Simulation summary

We ran r2SCAN0 on Ba7KO16Sr8 in C2/m and found that its enthalpy of formation is -2.68 eV/atom. We ran r²SCAN on As_i in InIr2O6 in P21/m and found that its volume change on inserting one As atom is 25.5 Å³ and its As-induced change in net cell magnetic moment (one atom added) is 1.6 μB. We ran r2SCAN+rVV10 on O3SnZr in R-3 and found that its rigidity modulus is 24 GPa and its E is 60 GPa. We ran r²SCAN on a (031)-oriented orthorhombic Ge5Y3 surface and found that its E_surf is 0.85 J/m^2. We ran r²SCAN on Cl4Mo3S7 in P21/c and found that its r2SCAN electronic dielectric constant is 4.97. When a neutral O vacancy in CsSbTeO6 in Imma is calculated with HSE06, the vacancy-induced Δμ_tot is 0.00 μB. We ran LDA on HfZr2C3 in P-3m1 and found that its bulk modulus K is 253 GPa. We ran r2SCAN+rVV10 on the (100) surface of CuSbS3 in Pnma and found that its E_surf is 0.21 J/m^2. When F2Zn in Pbcn is calculated with r2SCAN+U, scaled to measurement, the r2SCAN+U-derived photon energy of Mn(II) emission is 2.11 eV. We ran RPBE on a (001)-oriented La3N6V2 surface in I4/mmm (remark: on (001), O next to La, H to N) and found that its RPBE dissociative adsorption energy of H2O (adjacent fragments) is -0.75 eV. When neutral v_O in B2MgMnO5 in P-1 (under oxygen-rich conditions) is calculated with r2SCAN+U, the formation energy is 6.03 eV. We ran HSE06 with spin-orbit coupling on wurtzite MgTe and found that its energy gap E_g from the HSE06 hybrid functional with spin–orbit interaction is 3.02 eV, its VB-edge spin splitting Δ_v from HSE06 is 0.000 meV, its coefficient of the k-linear term in the valence-band-edge spin splitting calculated with HSE06 is 0.11 eV Å, its Rashba-like share of the spin pattern at the top of the valence band (HSE06 hybrid functional) is 100 %, its single-axis spin fraction at the valence band edge in HSE06 is 50 % and its overall single-axis fraction of the VBM spin texture (HSE06) is 50 %. Experiment gives it a band gap of 3.49 eV (β, wurtzite, direct). We ran r²SCAN on the (211) surface of Sm3Ni6Ga2 in Im-3m (no spin) and found that its E_surf is 1.54 J/m^2. We ran r²SCAN on ordered Ba0.2Sr0.8O in C2/m and found that its enthalpy of formation is -2.92 eV/atom. When the (100) surface of CuBe4Al in F-43m is calculated with r²SCAN, the workfunction is 4.72 eV. We ran r2SCANh on Mg16MnP16Sr7 in Cm and found that its theoretical energy gap is 2.20 eV. We ran HSE06 on WSeS in P-3m1 and found that its theoretical minimum vertical gap between the valence and conduction bands is 2.11 eV and its theoretical energy gap including spin-orbit interaction is 1.33 eV. When WSeS (P3m1) is measured, the optical gap is 1.89 eV (film, 1 layer, 4 K, reflectance contrast and photoluminescence). When WSeS (alloy, P63/mmc) is measured, the optical gap is 1.77 eV (1 layer, micro-photoluminescence peak). When KLaP2S6 in P21/c is calculated with r2SCAN+rVV10, the ρ is 2.99 g/cm³, the decomposition energy (negative if stable) is -33 meV atom⁻¹ and the energy of cohesion is 4.28 eV/atom. When NO6Ta3 in Cm is calculated with derived from a search for surface states (r2SCAN), the semi-local surface gap normalised to the bulk value, E_g,surf/E_g,bulk is 73 %. We ran a search for surface states (r2SCAN) on Ga2GeTe in I-42d and found that its theoretical energy depth to which empty surface states extend into the bandgap is 0.00 eV, its theoretical extension of filled surface states into the gap from the valence band edge is 0.00 eV and its theoretical total extent of surface states into the band gap is 0.00 eV. We ran the study of a defect (r2SCAN+rVV10, against HSE06's band edges, with one trapped carrier's self-interaction removed) on H_i in C2O6Ti in R-3 and found that its ΔH_f of the defect at E_F = E_VBM + E_g/2 in its most favorable growth limit is -0.54 eV. We ran an optimally tuned hybrid with spin-orbit coupling on PbSb2O6-type CaSb2O6 in P-31m and found that its theoretical energy gap is 5.84 eV. Experiment gives it a band gap of 3.6 eV (layered structure). We ran r²SCAN on AlTc2Zr3 in P4/mmm and found that its enthalpy of formation is -0.50 eV/atom. When neutral v_S in AuS2Sc4 in Cmcm is calculated with r²SCAN, the vacancy-induced Δμ_tot is 0.00 μB. We ran HSE06 on C2La2Se in C2/c and found that its ρ is 5.83 g/cm³ and its decomposition energy (negative if stable) is -48 meV atom⁻¹. We ran r²SCAN on C2Nb2Ti in R-3m and found that its net spin moment is 0.00 μB/atom. When NaCd3O4 in Cmmm is calculated with r²SCAN, the bulk modulus K is 118 GPa. We ran r²SCAN on Ca2Cu3 in Cmcm and found that its volume per atom is 21.1 A^3/atom. When DyNbO4 in C2/c is calculated with HSE06, the enthalpy of formation is -3.30 eV/atom. We ran RPBE on a (10-10)-oriented AuRhSn2 surface in P-3m1 and found that its ΔE_O (RPBE) is 1.24 eV, its CO adsorption energy (RPBE) is -0.72 eV and its E_ads(O) − E_ads(CO) (RPBE) is 1.97 eV. We ran r²SCAN on IrO3Sr2 in Immm and found that its net spin moment is 0.00 μB/atom. We ran r²SCAN on Ag3GeO4 in C2 and found that its ρ is 6.55 g/cm³, its decomposition energy (negative if stable) is 93 meV atom⁻¹, its energy of cohesion is 3.67 eV/atom and its electronic density of states at the Fermi level N(E_F) is 0.32 per eV per atom.